Computed values

- HfC, film with its surfaces parallel to the (001) planes, thickness ≈ 12 Å, Nb substituted for the outermost Hf: PBEsol work function Φ 3.75 eV
- Ru, film with its surfaces parallel to the (111) planes, thickness ≈ 11 Å, Ir substituted for the outermost Ru: r2SCAN work function Φ 5.30 eV
- TiPtSi₂ (Pmn2₁, orthorhombic), (1 0 0)-oriented surface, 5.4 Å thin film: PBE work function Φ 4.43 eV
- Pt2Si (I4/mmm), (101) surface, 13.1 Å film: PBEsol work function Φ 5.01 eV [experimental value: Pt2Si (I4/mmm): work function 5.17 eV (photoemission in ultrahigh vacuum)]
- ScInN₂, film with its surfaces parallel to the (110) planes, film thickness ~9 Å, {100}-oriented with respect to the parent cubic axes, Ga in place of the outermost Sc: PBEsol (remark: doubtful) work function Φ 4.61 eV
- YCu (Pm-3m), (110) surface, 7.3 Å film: r2SCAN work function Φ 3.21 eV
- CoPdGe₂ (Pmn2₁, orthorhombic), (1 0 0)-oriented surface, 10.2 Å thin film: r2SCAN work function Φ 4.59 eV
- TiV₄Si₃ (I4/mcm, tetragonal), (1 0 1)-oriented surface, 8.5 Å thin film: PBE work function Φ 4.21 eV
- hexagonal graphite (C), two-dimensional structure, N = 3 layers: LDA (remark: doubtful) work function Φ 4.54 eV [experimental value: C (graphene monolayer, P63/mmc): work function 4.4 eV (monolayer, UPS)]
- NaFeAs, film with its surfaces parallel to the (100) planes, thickness ≈ 8 Å, indices referred to the ordered cell, Ga substituted for the outermost As: r2SCAN work function Φ 3.27 eV
- HfVS₄ (C2/m, monoclinic), two-dimensional structure, N = 2 layers: r2SCAN+D3(BJ) work function Φ 6.15 eV
- NiPt (R-3m), (10-10) surface, 5.5 Å film: PBE work function Φ 5.10 eV
- MoAsBr, Se_Br center in a sheet, sublattice concentration 1/12: LDA (remark: doubtful) work function Φ 5.86 eV
- Ni₃Ga₂Sb₂ (C2/m, monoclinic), (0 0 1)-oriented surface, 5.1 Å thin film: PBE work function Φ 4.51 eV
- HfGa (P-6m2), (11-20) surface, 7.8 Å film: PBE work function Φ 3.18 eV
- AuCu₄Al₅ (Cm, monoclinic), (0 1 0)-oriented surface, 4.1 Å thin film: BLYP work function Φ 4.01 eV
- Ni₂Al₅ (R3̄m, rhombohedral), (112̄0)-oriented surface, 7.0 Å thin film: revPBE work function Φ 3.95 eV
- Mo₆C₅ (C2/m, monoclinic), (1 1 0)-oriented surface, 4.4 Å thin film: PBEsol work function Φ 4.01 eV
- MgI₂, Va_I× center in a sheet, calculated in a cell of 36 atoms: LDA (remark: doubtful: a missing or small moment may come from starting with too little spin, or none) work function Φ 3.70 eV
- PdNiSi2 (P21/m), (010) surface, 10.2 Å film: PBE work function Φ 4.65 eV
- beta-LiAl (Fd3̄m, cubic), (1 1 0)-oriented surface, 11.2 Å thin film: LDA work function Φ 4.20 eV
- Mn₂AlAs (P2₁, monoclinic), (1 0 0)-oriented surface, 14.1 Å thin film: PBE work function Φ 4.23 eV
- WN (P6₃/mmc, hexagonal), (101̄0)-oriented surface, 7.3 Å thin film: PBEsol work function Φ 4.76 eV [experimental value: WN (phase not stated): work function 5 eV]
- Pt₂AgZn (P4/mmm, tetragonal), (1 1 0)-oriented surface, 8.1 Å thin film: LDA work function Φ 5.24 eV
- VNbO₄ (I4₁md, tetragonal), (1 1 0)-oriented surface, 7.0 Å thin film: WC work function Φ 4.93 eV
- Hf₂ZrC₃ (P3̄m1, trigonal), (101̄0)-oriented surface, 11.3 Å thin film: PBE work function Φ 3.80 eV
- FeCoTe₂ (P4̄m2, tetragonal), two-dimensional structure, N = 2 layers: LDA (remark: doubtful) work function Φ 4.22 eV
- HfRu, film with its surfaces parallel to the (110) planes, thickness ≈ 9 Å, Ti substituted for the outermost Hf: PBEsol work function Φ 4.56 eV
- Mg₂Cu₂SnSb (Pmn2₁, orthorhombic), (1 0 0)-oriented surface, 6.5 Å thin film: PBEsol work function Φ 4.18 eV
- Co₃Cu₂ (Immm, orthorhombic), (0 0 1)-oriented surface, 12.6 Å thin film: vdW-DF-cx work function Φ 4.30 eV
- TiTaSiGe (Pmn2₁, orthorhombic), (1 0 0)-oriented surface, 3.5 Å thin film: PBE work function Φ 4.04 eV
- SbTaSe₄ (Cm, monoclinic), two-dimensional structure, N = 3 layers: LDA work function Φ 5.63 eV